GGA-PBEsol run on Rb2NaInCl4 (rubidium sodium indium chloride) in P2/m, no. 10, with the lattice vectors of Rb2NaInBr4 (remark: without LO-TO splitting) finished: highest optical phonon frequency at Γ = 137 cm^-1
HISS run on Ta3NbCr2 in P4/mmm finished: calculated bandgap = 0.00 eV
r2SCAN meta-GGA run on LiCu3TiS4 (lithium copper titanium sulfide) in P-43m, no. 215 finished: calculated minimum direct band gap = 2.123 eV
r2SCAN meta-GGA run on antimony(III) telluride (Sb2Te3) in I41md, no. 109, with the lattice vectors of In2Te3 (remark: without LO-TO splitting) finished: highest optical phonon frequency at Γ = 148 cm^-1 [lab value: unstrained Sb2Te3 (rhombohedral, R-3m): highest zone-centre phonon 165 cm⁻¹ (Raman spectroscopy)]
rVV10 run on V4I3Br5 in Cm (remark: not the ground state; doubtful) finished: electron band mass = 1.84 mₑ
MVS run on Ti2Ni intermetallic in I4/mmm, no. 139, with the lattice vectors of Ti2Pd finished: density of states N(E) averaged over approximately E_F ± 0.2 eV = 0.827 states/eV per atom, average v_F = 3.275 10⁵ m/s
PET-OMat-S (machine-learned potential) run on niobium arsenide (NbAs) in I41md, no. 109 finished: ω_max(Γ) of the simulation cell = 277.6 cm^-1
PBEsol+D3(BJ) run on Hg2ZnSeTe2 in Imm2, no. 44, 3 GPa finished: calculated bandgap = 0.00 eV